First-principles data

MnP-type NiSi(001) surface (Pnma), 5.5 Å thick / LDA / mean distance to the nearest neighbour 2.210 Å / distance between the film's outermost nuclei 3.859 Å / shortest distance between two atoms 2.188 Å
Zn3SeTe2 (I-4m2), neutral Te vacancy, 30-atom cell / PBEsol / mean outward shift of the defect site's first shell of neighbours -0.185 Å / largest shift of a host atom 0.866 Å
Nb2TaMoS4Se4, atomically thin sheet / r2SCAN / density of states within about 0.4 eV of the Fermi level 0.538 states/eV per atom
B3N2P (P3m1) / MACE-MPA-0 (machine-learned potential) / formation energy -0.52 eV per atom
ZnSiO3 (R32) / MACE-MPA-0 (machine-learned potential) / formation energy -2.16 eV per atom [experiment: ZnSiO3 (phase not stated): formation enthalpy = -1260 kJ/mol (298 K)]
zinc blende InAs(110) surface (F-43m), 12.9 Å thick / HSE06 / ionization potential 5.24 eV [experiment: ionisation energy = 5.42 eV ((110) face)]
NbTiS4 (P-6m2), neutral missing S atom (next to 3 Ti), cell size N_atoms = 24 / r²SCAN+D3(BJ) (remark: doubtful: the cells may differ in a second way, such as a distortion that only some of them made, so their differences needn't come from the stated change) / density of states within about 0.4 eV of the Fermi level 0.419 states/eV per atom
Ga8Te3SeS4, sheet / LDA (remark: doubtful) / electron affinity 4.29 eV
ordered ZrSn0.5Si0.5O4 (I-4m2) / rigid-ion Morse (force field) / volume 12.2 Å³ per atom
Co2NiSi6 (P-3m1) / SevenNet-l3i5 (machine-learned potential) / formation energy -0.47 eV per atom
Sb2O5 (C2/c) / r2SCAN / lattice constant a 12.69 Å / lattice constant b 4.802 Å / lattice constant c 5.450 Å [experiment: a = 12.65, b = 4.78, c = 5.42 Å (powder, X-ray diffraction, on the paper's own axes)]
Li9Al4 (P-1), Ga substituting for Al (site 1 of 2), 1 in 8 / PBE / density of states within about 0.4 eV of the Fermi level 0.258 states/eV per atom
orthorhombic CsPbBr3 (Pnma) / PET-OMAD-S+D3(BJ) (machine-learned potential) / formation energy -1.54 eV per atom
ordered W0.75Mo0.25SeTe (Pm) / optB88-vdW / calculated gap between filled and empty levels 0.000 eV
CrHf2CN2 (P3m1) / PET-OMat-S (machine-learned potential) / elastic constant C44 140.1 GPa / Poisson's ratio (Hill average) 0.243 / longitudinal speed of sound in a polycrystal 6.020 km/s / transverse speed of sound in a polycrystal 3.507 km/s / elastic Debye temperature 521.3 K
CoAg(10-10) surface (R-3m), 5.4 Å thick / PET-OMat-S (machine-learned potential) / surface energy 1.06 J/m²
NbVP2(010) surface (Imm2), 8.2 Å thick / PBE / surface energy 2.63 J/m²
As2Se3, sheet / r2SCAN / ionization potential 5.74 eV
ordered SiSe1.5S0.5 (P1) / PBE+D3(BJ) / mean distance from S to its 2 nearest neighbours 2.153 Å
GeSiO4 (Cc), (010) surface, 8.9 Å film / PBE / mean distance to the nearest neighbour 1.625 Å / distance between the film's outermost nuclei 8.046 Å / shortest distance between two atoms 1.553 Å
FeSiAs (F-43m), neutral Si vacancy, 24-atom cell, from the pure elements / PBE / formation energy 0.88 eV
delta-TiH2 (Fm-3m), N substituting for H, 1 in 16 / PBE / lattice constant a 4.477 Å / mean distance from the doped site to its 4 nearest neighbours 1.919 Å / change in volume per atom 3.752 %
MgGeO3 (C2/m), (100) surface, 12.4 Å film / PBE / ionization potential 7.88 eV
SrTaNO2 (Pmc21) / PBEsol / lattice constant a 3.966 Å / lattice constant b 5.742 Å / lattice constant c 5.742 Å / density 7.990 g/cm³ / mean distance to the nearest neighbour 2.081 Å / shortest distance between two atoms 1.903 Å